1. Ba2La2Ag2SeS5 (space group Cm, no. 8): r2SCAN+D4 average electron effective mass 0.50 m₀
2. GaInNAs (space group Pmn2_1, no. 31), -1% biaxial strain in the (001) plane: PET-OMat-S (machine-learned potential) V/N 19.2 Å3/atom
3. Pt2CoIn (space group P4/mmm, no. 123): DFT-r2SCAN lowest zone-center optical phonon frequency (negative if imaginary) 90.02 cm^-1
4. MgNiTh2N4 (space group Pmm2, no. 25), +4.5% shear strain between [001] and [100]: PET-MAD-S 1.6 (machine-learned potential) strain energy 3.426 meV per atom, shear stress component 1.601 GPa
5. LaPtGe3 (space group I4mm, no. 107): AM05 electronic density of states near the Fermi level (within about 0.2 eV) 0.275 states/eV per atom
6. Fr2CdH4 (space group I4/mmm, no. 139): r2SCAN+SOC formation enthalpy -0.13 eV/atom
7. Ru4Al3Sn (space group Im-3m): rMS-RPBEl (remark: doubtful: it includes the strain energy of another functional's geometry) E_mix (ref. RuAl and RuSn, both Pm-3m) -5.059 meV per atom
8. ScRh2Si2 (space group I4/mmm, no. 139): DFT-PBEsol formation enthalpy -1.08 eV/atom
9. AlIn3PAsSb2 (space group Cm, no. 8): MS2 (remark: doubtful: it includes the strain energy of another functional's geometry) E_mix (ref. In4PAsSb2 and Al4PAsSb2, both I-42m) 2.388 meV per atom
10. ScIn2N3 (space group P3m1, no. 156), +2% biaxial strain in the (0001) plane: DFT-r2SCAN strain energy 10.00 meV per atom, ⟨σ_∥⟩ (tension positive) 5.340 GPa
11. CsRbTl2Hg2S4 (space group P2, no. 3): DFT-r2SCAN (remark: without LO-TO splitting) maximum zone-center phonon frequency (no LO-TO splitting) 354 cm^-1
12. K2CaGe2S4 (space group C2/m, no. 12): DFT-PBEsol V/N 24.1 Å3/atom
13. chalcopyrite AgAlTe2: DFT-HSE06 lowest zone-center optical phonon frequency (negative if imaginary) 33.90 cm^-1
14. Sr2ZnSe2F2 (space group P-4m2, no. 115): DFT-r2SCAN theoretical E_g (direct) 2.635 eV
15. LaTiPt2Zn (space group I-4m2, no. 119): DFT-PBEsol B_0 129 GPa
16. PbZn4S3Se2 (space group C2/m): DFT-r2SCAN formation enthalpy -0.61 eV/atom
17. open-framework Si (Si24), +1% biaxial strain in the (010) plane, other dimensions held: DFT (LDA) (remark: without LO-TO splitting) maximum zone-center phonon frequency (no LO-TO splitting) 520 cm^-1 [lab value: unstrained Si (diamond cubic, Fd-3m): highest zone-centre phonon 520 cm⁻¹ (single crystal, micro-Raman)]
18. RuO4 (space group I-42m), at 6 GPa: rVV10 V/N 12.5 Å3/atom
19. SrAl2O4 (space group Pnma, no. 62): optB86b-vdW (remark: doubtful: it includes the strain energy of another functional's geometry) formation enthalpy -3.17 eV/atom [lab value: SrAl2O4 (P21): formation enthalpy -554.98 kcal/mol (298 K)]
20. Ir2As2TeSe (space group P2_1, no. 4): DFT-PBEsol direction-averaged hole mass m_h (harmonic mean) 0.374 m₀, modulus of rigidity (Hill average) 99.11 GPa, aggregate Young's modulus Y (VRH) 247.7 GPa, max. Γ phonon freq. (computed cell) 266.7 cm^-1, E_mix (ref. IrAsTe and IrAsSe, both P213) 26.27 meV per atom, Poisson's ratio (Voigt–Reuss–Hill average) 0.250
21. Cd3ZnS4 (space group P-43m, no. 215), at 6 GPa: AM05 theoretical E_g (direct) 1.433 eV
22. Hf4InGa (space group C2/m): MACE-MPA-0 (machine-learned potential) (remark: without LO-TO splitting) maximum zone-center phonon frequency (no LO-TO splitting) 145 cm^-1
23. W2Au3Zn (space group P4/mmm, no. 123): HISS electronic density of states near the Fermi level (within about 0.2 eV) 0.475 states/eV per atom
24. antifluorite Mg2Si: DFT-r2SCAN V/N 21.2 Å3/atom [lab value: volume 21.22 Å³/atom (diffraction)]
25. La3Tl3S3TeSe2 (space group Cm, no. 8): TM V/N 30.9 Å3/atom
26. LaTiAu2Zn (space group I-4m2, no. 119): r2SCAN+rVV10 V/N 20.9 Å3/atom
27. Na2CrOCl5 (space group Cm): SCAN (remark: doubtful: it includes the strain energy of another functional's geometry) formation enthalpy -1.53 eV/atom
28. HfNbC2 (space group R-3m), +3% biaxial strain in the (11-20) plane: DFT-r2SCAN theoretical VBM–CBM gap 0.00 eV
29. Ti8CuRuRh2 (space group I4/mmm, no. 139): r2SCAN+SOC formation enthalpy -0.50 eV/atom
30. TaRuNiCu (space group Pmmm, no. 47), -2.4% biaxial strain in the (001) plane, other dimensions held: DFT-r2SCAN (remark: without LO-TO splitting) maximum zone-center phonon frequency (no LO-TO splitting) 283 cm^-1
31. AgCd2AlTe4 (space group I-42m, no. 121), +1.5% biaxial strain in the (001) plane: TM V/N 32.3 Å3/atom
32. NaCaLaBr6 (space group P3, no. 143), -0.75% biaxial strain in the (11-20) plane: DFT-r2SCAN (remark: without LO-TO splitting) maximum zone-center phonon frequency (no LO-TO splitting) 151 cm^-1